Calculated properties

| Compound | Space group | System | Theory | Remark | Result | observed |
|---|---|---|---|---|---|---|
| ordered Ga0.5Al0.5N | P3m1, No. 156 | - | PBEsol | - | bulk modulus 196 GPa | - |
| shandite-type Co3Sn2S2 | - | spins alternating (0001) planes | PBE | - | average volume per atom 16 Å3/atom | Co3Sn2S2 (R-3m): volume = 15.54 Å³/atom (diffraction) |
| Y2Re4SiGeC2 | Amm2, No. 38 | at 6 GPa | r²SCAN | - | longest C–neighbour distance in the first coordination sphere 1.932 Å; relative volume change -2.588 % | - |
| BaPd2P2 | P4/mmm, No. 123 | at 2 GPa | LDA | - | average volume per atom 19 Å3/atom | - |
| Al3BiAsSb | P3m1, No. 156 | - | PBEsol | - | c44 24.91 GPa; ν (Hill average) 0.279; longitudinal sound speed in the polycrystalline material 4.342 km s⁻¹; transverse sound velocity vt of the polycrystalline aggregate 2.405 km s⁻¹; Debye temperature ΘD from the average sound velocity 262.9 K | - |
| GaAl2B3As6 | P3m1, No. 156 | - | r²SCAN | doubtful: the result may have an error that comes from the set-up or the analysis | average distance from the As site to its first coordination shell 2.259 Å | - |
| CdHg2ZnTe4 | Pmm2 | -1.2% uniaxial strain along [001] | Stillinger-Weber (force field) | - | average volume per atom 32 Å3/atom | - |
| ZrSi2N4 | Pm, No. 6 | - | PBEsol | - | volumetric mass density 3.981 g cm⁻³; average nearest-neighbor distance ⟨dNN⟩ 1.792 Å; unit-cell parameter a 7.751 Å; b-axis length 3.065 Å; lattice parameter c 7.812 Å; β angle of the conventional unit cell 113.8 deg | - |
| infinite-layer CaCoO2 | P4/mmm, No. 123 | - | PBE | - | volumetric mass density 4.620 g cm⁻³; average nearest-neighbor distance ⟨dNN⟩ 2.056 Å; unit-cell parameter a 3.815 Å; lattice parameter c 3.236 Å; mean distance d_avg of the 4 nearest atoms from the Co site 1.907 Å | - |
| zinc-blende GeC | F-43m | -1.5% biaxial strain in the (110) plane | GLLB-SC | - | calculated energy band gap 2.4 eV | - |
| BVSe4 | Cmmm | at 15 GPa | r²SCAN | - | net magnetic moment μ 0.1 μB per atom | - |
| magnesium sulfate (MgSO4) | Cmcm, No. 63 | +2.4% uniaxial strain along [010] | PET-OMat-S (machine-learned potential) | - | strain energy Es 2.384 meV/atom; longitudinal stress in uniaxial tension (+) or compression (−) 2.756 GPa | - |